## BeICl in No. 24
rev-vdW-DF2 results
magnetic moment per atom: 0.00 μB/atom

## yttrium indium oxide in No. 148
r²SCAN results
ΔHf: -2.81 eV per atom

## CsK2Ag3As2 in No. 166
r²SCAN+rVV10 results
ΔHf: -0.45 eV per atom

## CaNiZnSi in No. 63
r²SCAN, from the optical spectrum results
intraband plasma frequency: 5.40 eV

## SrNiZnSi2 in No. 119
GGA-PBEsol results
ΔHf: -0.46 eV per atom

## La3GaO in No. 221
PBEsol, quasi-harmonic to first order results
average linear thermal expansion coefficient at 300 K (PBEsol): 10.3 ppm/K
average αL (PBEsol, 300–1000 K): 11.0 ppm/K
Grüneisen γ (PBEsol, 300 K): 1.38
isochoric thermal pressure coefficient at 300 K calculated with the PBEsol functional: 2.27 MPa/K

## KNa5H4F2 in C2/m
r²SCAN+rVV10 results
atomic volume: 14.3 Å3/atom

## Ta3Fe4Os2Al3 in No. 139, temperature: 300
Boltzmann equation in PET-OMat, on a structure that the potential relaxed and DFT didn't results
coherence (tunnelling) conductivity normalised to total κL at 300 K (BTE, MLIP force constants): 1 %
fractional four-phonon scattering rate Γ4/Γ_tot of heat-carrying phonons at 300 K from the Boltzmann transport equation (BTE) using an ML interatomic potential: 2 %
mean free path above which phonons carry half of the heat at 300 K (Boltzmann transport, machine-learned potential): 140.4 nm

## CaGeO2(OH)2 in No. 43
DD-r²SCANH with spin-orbit coupling results
energy by which the lowest direct gap exceeds the band gap with the DD-r2SCANH functional: 0.00 eV

## BaPdBi in Pnma
r²SCAN+rVV10 results
theoretical density: 8.89 g/cm³
energy relative to the most stable decomposition products: 28 meV atom⁻¹
cohesive energy: 3.89 eV per atom
total DOS at the Fermi energy: 0.78 per eV per atom

## K3AlSb2O6 in No. 164
r²SCAN results
magnetic moment per atom: 0.00 μB/atom

## rutile manganese(II) fluoride
HSE results
largest site-resolved magnetic moment: 4.28 μ_B
μ0M: 0.00 T
energy gain of the FM state over the most stable alternative spin configuration: -22 meV per magnetic atom
observed: ordered moment 5.12 μB (for Mn, neutron powder diffraction)